| Compound | Symmetry | Method | Remark | Result | expt. |
|---|---|---|---|---|---|
| SrZrN2(10-14) surface | R-3m, rhombohedral | r2SCAN meta-GGA | - | ionization potential 2.98 eV | - |
| Y3SiTe2 | C2/m, monoclinic | r2SCAN+rVV10 | - | net magnetic moment 0.00 μB per atom | - |
| K2PdSb2(130) surface | Cmcm, orthorhombic | r2SCAN meta-GGA | may be polar | surface energy 0.35 J/m² | - |
| Ti3S4(0001) surface | P-3m1, trigonal | r2SCAN+rVV10 | - | work function 5.53 eV | - |
| Ni2Fe3RhO8 | C2/m | r2SCAN+U | - | density 5.83 g/cm³; energy above competing phases -8 meV/atom | - |
| MgTe | Pa-3 | r2SCAN+rVV10 | - | volume 30.7 Å³ per atom | MgTe (P63mc): volume = 33.00 Å³/atom (diffraction) |
| ThFe3Hg2 | P6/mmm | r2SCAN meta-GGA | - | net magnetic moment 0.00 μB per atom | - |
| W2Mn4Fe8Si4Bi5 | Cmmm, orthorhombic | r2SCAN meta-GGA | - | largest atomic moment 3.50 μB; magnetisation 1.07 T; size of the spin polarisation at Fermi level 37 %; lead of parallel spins over the best other order 22 meV per magnetic atom | - |
| LiMnPd14S16(010) surface | Cm, monoclinic | r2SCAN meta-GGA | - | surface energy 0.89 J/m² | - |
| Cu3Ta2O8 | P-1 | DFT (PBEsol) | - | bulk modulus 117 GPa | - |
| Bi2O3 (bismuth trioxide) | Pa-3, cubic | r2SCAN+rVV10 | - | volume 17.7 Å³ per atom | Bi2O3 (P-421c): volume = 16.88 Å³/atom (diffraction) |
| Co7AuAs16O48 | C2/m | r2SCAN+U | - | bulk modulus 165 GPa | - |